Calculated properties

At the HSE06 level, trigonal O6PPbPt (P312) (using the PtPbAsO6 cell parameters) (remark: without LO-TO splitting) shows a highest zone-center phonon frequency of 705 cm⁻¹.
According to PBEsol+SOC, trigonal Al3Bi4In (P3m1) (using the InAl3Sb4 cell parameters) (remark: without LO-TO splitting) has a highest zone-center phonon frequency of 311 cm⁻¹.
According to PET-MAD-S 1.6+D3(BJ) (machine-learned potential), trigonal C4Ge2HfTi (P3m1) (remark: without LO-TO splitting) has a highest zone-center phonon frequency of 750 cm⁻¹.
At the r2SCAN level, tetragonal GdO4V (P4/nbm) (remark: without LO-TO splitting) shows a highest zone-center phonon frequency of 818 cm⁻¹. In experiments on GdO4V (I41/a), the highest zone-centre phonon is 830 cm⁻¹ (Raman).
According to rVV10, Mn5SbTe2 (I4/mmm) (remark: without LO-TO splitting) has a highest zone-center phonon frequency of 278 cm⁻¹.
At the HSE06 level, Ca4Bi6O13 (Amm2) (at 20 GPa) (remark: without LO-TO splitting) shows a highest zone-center phonon frequency of 783 cm⁻¹.
According to PBEsol, trigonal O6Si2Ti (P-31m) (remark: without LO-TO splitting) has a highest zone-center phonon frequency of 805 cm⁻¹.
According to LDA, alpha-MoTe2 (remark: without LO-TO splitting) has a highest zone-center phonon frequency of 295 cm⁻¹. Experimentally, it has a highest zone-centre phonon of 290 cm⁻¹ (micro-Raman).
At the HSE06 level, Al6Si5 (R-3c) (-2.4% biaxial strain in the (0001) plane) (remark: without LO-TO splitting) shows a highest zone-center phonon frequency of 462 cm⁻¹.
At the PBEsol level, orthorhombic InNi2Y2 (Immm) (remark: without LO-TO splitting) shows a highest zone-center phonon frequency of 212 cm⁻¹.
At the PBEsol level, trigonal Al3GaN4 (P3m1) (remark: without LO-TO splitting) shows a highest zone-center phonon frequency of 806 cm⁻¹.
At the HSE06+D3(BJ) level, monoclinic In2SSe2 (Cm) (remark: without LO-TO splitting) shows a highest zone-center phonon frequency of 316 cm⁻¹.
At the HSE06 level, cubic Ba4O12PbZr3 (Im-3m) (-0.8% [111] uniaxial strain) (remark: without LO-TO splitting) shows a highest zone-center phonon frequency of 775 cm⁻¹.
According to PBEsol, A-type Y2O3 (P-3m1) (remark: without LO-TO splitting) has a highest zone-center phonon frequency of 505 cm⁻¹. As measured, Y2O3 (Ia-3) has a highest zone-centre phonon of 592 cm⁻¹ (powder, Raman).
At the MACE-MPA-0 (machine-learned potential) level, orthorhombic CaO6PbTi2 (Pmm2) (remark: without LO-TO splitting) shows a highest zone-center phonon frequency of 772 cm⁻¹.
At the PBEsol level, orthorhombic AgAsCs2 (Cmcm) (+4.5% biaxial strain parallel to (001)) (remark: without LO-TO splitting) shows a highest zone-center phonon frequency of 215 cm⁻¹.
According to PBEsol, CsRbHgO2 (I4mm) (remark: without LO-TO splitting) has a highest zone-center phonon frequency of 614 cm⁻¹.
According to MACE-MPA-0+D3(BJ) (machine-learned potential), trigonal In2SSe (P3m1) (remark: without LO-TO splitting) has a highest zone-center phonon frequency of 272 cm⁻¹.
According to WC, ZrPd3 (Pm-3m) (remark: without LO-TO splitting) has a highest zone-center phonon frequency of 201 cm⁻¹.
According to PBEsol, tetragonal CoLaPdTi2 (I4mm) (remark: without LO-TO splitting) has a highest zone-center phonon frequency of 274 cm⁻¹.
According to r2SCAN, SrMgO2 (P4/nmm) (on the lattice of BaMgO2) (remark: without LO-TO splitting) has a highest zone-center phonon frequency of 545 cm⁻¹.
At the PBEsol level, Mo2P3 (P-6m2) (remark: without LO-TO splitting) shows a highest zone-center phonon frequency of 555 cm⁻¹.
According to HSE06, InGa3P2Sb2 (Pm) (-4.5% uniaxial strain along [100], other dimensions held) (remark: without LO-TO splitting) has a highest zone-center phonon frequency of 369 cm⁻¹.
According to r2SCAN, CsHgInF6 (P312) (remark: without LO-TO splitting) has a highest zone-center phonon frequency of 470 cm⁻¹.